DFT results

Hf$_{3}$NbMo$_{2}$N$_{6}$ (R3), W replacing Nb (W$_{Nb}$), 1 of 4 replaced | r²SCAN+SOC | density of states within about 0.4 eV of the Fermi level 0.252 states/eV per atom
TiMn$_{2}$Sb (Fm$\bar{3}$m) | r²SCAN+rVV10 (remark: doubtful) | density of states within about 0.4 eV of the Fermi level 0.388 states/eV per atom | spin polarisation near the Fermi level -33.76 % | largest spin moment on one atom 3.424 μB
WMo$_{2}$Al (Fm$\bar{3}$m), neutral vacant Al site (Va$_{Al}$), vs. pure elements, 32 atoms/cell | PBEsol | defect formation energy 3.25 eV
Ta3W2Mo (Cmmm), neutral Ta-on-W antisite (site 2 of 3), 36-atom cell | N12 | density of states within about 0.4 eV of the Fermi level 0.802 states/eV per atom
InGaS3 (Cmc21) | r²SCAN+D3(BJ) | lattice constant a 3.763 Å | lattice constant b 19.20 Å | lattice constant c 6.153 Å | density 4.194 g/cm³ | mean distance to the nearest neighbour 2.327 Å | mean distance from S to its nearest neighbour 2.288 Å; vs lab value: a = 3.811, b = 19.06, c = 6.194 Å (on the paper's own axes)
IrCo$_{3}$Ag$_{3}$Cu (P$\bar{4}$m2), Rh replacing Ir (Rh$_{Ir}$), 1 of 4 replaced | r2SCAN | density of states within about 0.4 eV of the Fermi level 0.691 states/eV per atom | spin polarisation near the Fermi level -61.84 % | net spin moment of the cell 27.39 μB | largest spin moment on one atom 2.089 μB
BaBePH (P3m1), (11-20) surface, 9.9 Å film | vdW-DF3-opt1 (remark: doubtful: it includes the strain energy of another functional's geometry) | surface energy 0.75 J/m2
ordered PbS$_{0.4}$Te$_{0.6}$ (C2/m), As replacing Te (As$_{Te}$) (site 1 of 2), 1 of 9 replaced | vdW-DF2 | calculated widest gap near the Fermi level 0.486 eV | calculated gap between filled and empty levels 0.000 eV
ordered PtSe$_{1.5}$Te$_{0.5}$ (P2$_{1}$/m), isolated sheet, 3L | r²SCAN+D3(BJ) | cleavage energy 0.53 J/m2
ordered BaCd$_{0.5}$Zn$_{0.5}$OS (P3m1) | HSE06 | volume 22.8 Å³/atom
Zr$_{6}$RuSe$_{2}$ (P$\bar{6}$2m) | r2SCAN | density of states within about 0.4 eV of the Fermi level 0.728 states/eV per atom | shear modulus (Hill average) 60.74 GPa | Young's modulus (Hill average) 157.0 GPa | elastic constant C11 198.1 GPa | elastic constant C12 82.59 GPa | elastic constant C13 96.48 GPa
wurtzite CdO (P6$_{3}$mc) | B1WC | calculated band gap 0.90 eV; vs lab value: CdO (Fm-3m): band gap = 0.8 eV